Computed values

Calculations on paraelectric SbSI with MS2, Reuss's bound, as under hydrostatic pressure yield a bulk modulus of 12 GPa. With HSEsol, we obtain for hexagonal C1 Re2 (P6<sub>3</sub>/mmc) a bulk modulus of 467 GPa. Experiment gives it a bulk modulus of 375 GPa (single crystal, single-crystal XRD under compression). With RPA, we obtain for beta-PbF<sub>2</sub> (on the r2SCAN structure) a bulk modulus of 78 GPa. Measurements on it find a bulk modulus of 60.7 GPa (β). Calculations on tetragonal Ba1 Mn2 P2 (I4/mmm) with DFT (PBE) yield a bulk modulus of 54 GPa. Calculations on cubic O7 Ti2 Yb2 (Fd-3m) with HSE06+D3 yield a bulk modulus of 221 GPa. In the lab, O7 Ti2 Yb2 (Fd-3m) shows a bulk modulus of 219 GPa (high-pressure X-ray diffraction). Calculations on cubic Al2 Gd1 (Fd-3m) with optB88-vdW yield a bulk modulus of 75 GPa. In the lab, Al2 Gd1 (Fd-3m) shows a bulk modulus of 80 GPa. With RPA, we obtain for fcc Ca (Fm-3m) (on the r2SCAN structure) a bulk modulus of 19 GPa. Experimentally, it has a bulk modulus of 18.4 GPa (quoted experiment). With r²SCAN, Reuss's bound at 300 K, we obtain for scheelite-type CaMoO<sub>4</sub> a bulk modulus of 79 GPa. In experiments on CaMoO4 (I41/a), the bulk modulus is 80 GPa. Calculations on orthorhombic Cl4 Cs2 Cu1 (Pnma) with BEEF-vdW yield a bulk modulus of 11 GPa. As measured, it has a bulk modulus of 15 GPa. With r²SCANh, we obtain for W (Im-3m) a bulk modulus of 334 GPa. Measurements on W (Im-3m) find a bulk modulus of 312 GPa. With B3LYP, we obtain for Hf2SnC MAX phase (P63/mmc) a bulk modulus of 136 GPa. Experiment gives Hf2SnC (P63/mmc) a bulk modulus of 169 GPa (MAX phase). Calculations on rhombohedral BiFeO3 (R3c) with r²SCAN+U, Reuss's bound, as under hydrostatic pressure yield a bulk modulus of 107 GPa. Experimentally, it has a bulk modulus of 100 GPa (powder, synchrotron XRD in a diamond anvil cell at room temperature). With revPBE+D3, we obtain for γ-Ni a bulk modulus of 224 GPa. In experiments on it, the bulk modulus is 186 GPa (isothermal). Calculations on BiCuOSe (P4/nmm) with r²SCAN0 yield a bulk modulus of 93 GPa. In the lab, it shows a bulk modulus of 83 GPa (powder, synchrotron XRD in diamond anvil cell). Calculations on rock-salt TiC with HSEsol yield a bulk modulus of 289 GPa. Experimentally, TiC (Fm-3m) has a bulk modulus of 240 GPa. With rVV10, Reuss's bound, as under hydrostatic pressure, we obtain for monoclinic Li1 N3 (C2/m) a bulk modulus of 37 GPa. Measurements on it find a bulk modulus of 19.1 GPa (equation of state). With PET-MAD, Reuss's bound at 300 K, on a structure that the potential relaxed and DFT didn't, we obtain for skutterudite CoAs<sub>3</sub> a bulk modulus of 111 GPa. When it is measured, the bulk modulus is 101 GPa (skutterudite). With B3LYP, we obtain for ferroelectric LiNbO<sub>3</sub> a bulk modulus of 110 GPa. Experiment gives LiNbO3 (R3c) a bulk modulus of 114.9 GPa (trigonal, single crystal, 293 K, Hill average of single-crystal constants, adiabatic, resonance). Calculations on alpha-Sn (Fd-3m) with rev-vdW-DF2 yield a bulk modulus of 38 GPa. In the lab, Sn (Fd-3m) shows a bulk modulus of 43 GPa (diamond cubic (alpha)). Calculations on monoclinic B3 Ca4 Gd1 O10 (Cm) with r²SCAN+rVV10 yield a bulk modulus of 111 GPa. With PBE+D3, we obtain for baryte (BaSO<sub>4</sub>) a bulk modulus of 55 GPa. Experimentally, it has a bulk modulus of 54.5 GPa (barite). Calculations on RuB2-type OsB<sub>2</sub> with revTPSS yield a bulk modulus of 335 GPa. When it is measured, the bulk modulus is 343 GPa (equation of state). Calculations on hübnerite (MnWO4) with LAK yield a bulk modulus of 137 GPa. In the lab, it shows a bulk modulus of 131 GPa (single crystal, high-pressure single-crystal diffraction of Macavei and Schulz). With r²SCAN+rVV10, Reuss's bound at 300 K, we obtain for NaCl-type SrSe a bulk modulus of 45 GPa. In the lab, it shows a bulk modulus of 45.2 GPa (powder).